Simulation summary

According to MACE-MPA-0 (machine-learned potential), In3P2Sb in I-4m2 has a B$_{0}$ of 56 GPa. According to SevenNet-l3i5+D3(BJ) (machine-learned potential), Ta3Nb3Br16 in Cm has a B$_{0}$ of 30 GPa. According to SevenNet-l3i5 (machine-learned potential), MgSiN$_{2}$ (magnesium silicon nitride) in P3m1 has a B$_{0}$ of 160 GPa. As measured, MgSiN2 (Pna21) has a bulk modulus of 184 GPa (powder). According to MACE-MPA-0 (machine-learned potential), InGaAlP$_{3}$ in Cm has a B$_{0}$ of 80 GPa. At the PBE level, GeHfO$_{4}$ in Cmmm shows a B$_{0}$ of 208 GPa. Measurements on GeHfO4 (I41/a) find a bulk modulus of 242 GPa. According to r2SCAN+D4, Ga$_{4}$P$_{3}$As in Amm2 has a B$_{0}$ of 86 GPa. At the PBE level, Hg$_{3}$SSe$_{2}$ in I-4m2 shows a B$_{0}$ of 45 GPa. At the MACE-MPA-0 (machine-learned potential) level, HfNb$_{2}$CN$_{2}$ in I4mm shows a B$_{0}$ of 297 GPa.